Simulation summary

Task: estimate the r²SCAN result for the (010) surface of ScZr4In [Cmmm] (7.1 Å film).
Answer: average DOS within approximately ±0.2 eV of the Fermi level 1.817 states/eV per atom

Q: What does rVV10 give for a 2D sheet of SnTe8TiZr2 [P2/m, monoclinic] (layer count 2)?
A: The average DOS within approximately ±0.2 eV of the Fermi level is 0.367 states/eV per atom.

Q: What does GGA-PBEsol give for the (100) surface of Hf2Si [I4/mcm] (9.8 Å film)?
A: The average DOS within approximately ±0.2 eV of the Fermi level is 0.703 states/eV per atom.

Task: estimate the HSE03 result for the (001) surface of Ta2Mn [I4/mmm] (19.3 Å film).
Answer: average DOS within approximately ±0.2 eV of the Fermi level 0.465 states/eV per atom

Task: estimate the HISS result for AuNbRh [I4mm, tetragonal].
Answer: average DOS within approximately ±0.2 eV of the Fermi level 0.452 states/eV per atom and mean carrier speed at the Fermi energy 4.575 10⁵ m/s

Task: estimate the r²SCAN result for the GePdPt(10-10) surface [P6_3mc, hexagonal] (d_slab = 10.6 Å).
Answer: average DOS within approximately ±0.2 eV of the Fermi level 0.457 states/eV per atom

Task: estimate the GGA-PBEsol result for the La3NSeTe(010) surface [P2_1/m, monoclinic] (d_slab = 6.3 Å).
Answer: average DOS within approximately ±0.2 eV of the Fermi level 0.749 states/eV per atom

Task: estimate the GGA-PBEsol result for the CSnV2 MAX phase(11-20) surface (d_slab = 7.7 Å).
Answer: average DOS within approximately ±0.2 eV of the Fermi level 0.908 states/eV per atom

Task: estimate the HSE06 result for the In4ScY3(110) surface [P4/mmm, tetragonal] (d_slab = 10.3 Å).
Answer: average DOS within approximately ±0.2 eV of the Fermi level 0.597 states/eV per atom

Task: estimate the LDA result for the Al12Ti(001) surface [Im-3, cubic] (d_slab = 7.6 Å).
Answer: average DOS within approximately ±0.2 eV of the Fermi level 0.421 states/eV per atom

Q: What does vdW-DF give for ScFeGe [I4/mmm]?
A: The average DOS within approximately ±0.2 eV of the Fermi level is 0.439 states/eV per atom, the spin polarisation of the electronic states near the Fermi level is -21.95 % and the maximum spin magnetic moment on a single atom is 0.330 μB.
As measured, ScFeGe (P-62m) has an ordered moment of 0.53 μB (for Fe, at 4 K, by neutron diffraction, on a single crystal).

Q: What does optPBE-vdW give for the Pt4Ta3(110) surface [I4/mmm, tetragonal] (d_slab = 4.7 Å) (remark: doubtful)?
A: The average DOS within approximately ±0.2 eV of the Fermi level is 0.673 states/eV per atom.